mBEEF predicts that Nb3Co (space group Fm-3m) has a DOS within ~0.2 eV of E<sub>F</sub> of 0.745 states/eV per atom and an average v<sub>F</sub> of 3.062 10⁵ m/s.
r2SCAN meta-GGA gives TiSe (space group P6<sub>3</sub>/mmc) (remark: without LO-TO splitting) a maximum zone-center phonon frequency (no LO-TO splitting) of 265 cm⁻¹.
rVV10 gives V<sub>3</sub>MoS<sub>5</sub>Se<sub>3</sub> (space group P3m1) (on the lattice of W3MoS5Se3) a net magnetization of 0.22 μB per atom.
DFT-LDA gives SrTe (space group P6<sub>3</sub>/mmc) (+2.4% uniaxial strain along [11-20], other dimensions held) a theoretical direct band gap of 2.032 eV. When unstrained SrTe (Fm-3m) is measured, the smallest direct gap is 3.6 eV (optical spectroscopy).